DFT results

strontium platinum silicide (Sr2Pt6Si) [C2/m, #12] by r²SCAN → DOS within ~0.2 eV of EF 0.310 states/eV per atom
hafnium titanium chromium nitride (HfTi2Cr2N5) [R3m, #160] by HSE12 → calculated energy gap 0.0 eV
Mg2Au3Ag4 [C2/m], at 5 GPa by PBEsol → calculated energy gap 0.0 eV
BiCs2O4Sb [C2, #5] by r2SCAN+D3(BJ) → average high-frequency dielectric constant 3.519, n∞ (orientational average) 1.876
CdSn3O4 [I4mm], at 2 GPa by LDA → calculated Eg^dir 1.064 eV
GeSnTe2 [P4/mmm, #123] by PBEsol → reflectance (589 nm) 74.32 %, n(589 nm) 3.322, k (589 nm) 5.750, n(193 nm) 1.513, k (193 nm) 2.129
AlInPSb [P3m1, #156], on the lattice of InGaPSb by r²SCAN → arithmetic mean of the Voigt and Reuss shear moduli 32.43 GPa, polycrystalline Young's modulus (Hill) 83.11 GPa, C11 111.3 GPa, C12 44.01 GPa, C13 31.34 GPa
strontium titanium oxide (Sr4Ti3O10) [I4/mmm, #139], +1.5% shear strain between [110] and [001] by HSE06 → calculated energy gap 3.3 eV; vs experiment: Sr4Ti3O10 (I4/mmm): band gap 3.39 eV (film, 49.3 nm, in the basal plane, ellipsometry and reflectivity)
GaAl4PAs4 [Imm2], on the lattice of InAl4PAs4 by r²SCAN → arithmetic mean of the Voigt and Reuss shear moduli 45.66 GPa, polycrystalline Young's modulus (Hill) 110.8 GPa, ν (Hill average) 0.213, longitudinal wave speed cL in a polycrystal 5.891 km s⁻¹, transverse acoustic velocity vT in polycrystalline form 3.555 km s⁻¹
rubidium potassium gold phosphide (RbKAuP) [P2_1/m, #11] by PBEsol → mean atomic volume 29 Å^3/atom
intermetallic Hf3Pt [Pm-3n, #223] by LAK → mean atomic volume 20 Å^3/atom
intermetallic Mo3Co4Ni5 [P4/mmm, #123], -2.25% uniaxial strain along [110], other dimensions held by PET-OMat-S (machine-learned potential) → energy relative to the unstrained structure 7.392 meV atom⁻¹, σ (uniaxial, tension positive) -9.298 GPa
barium strontium lead telluride (Ba2SrPbTe4) [P2/m, #10], on the lattice of Ba2SrCaTe4 by PBEsol → calculated energy gap 1.7 eV
VNiGe [P-6m2] by r²SCAN → formation enthalpy -0.3 eV/atom
vanadium molybdenum phosphide (VMoP2) [P-3m1, #164] by PET-MAD-S 1.6 (machine-learned potential) → bulk elastic modulus 187 GPa
intermetallic CoNi [Pmma, #51] by LDA → net magnetic moment μ 1.1 μB per atom; vs experiment: Co0.5Ni0.5 (alloy, Fm-3m): saturation moment per atom 1.14 μB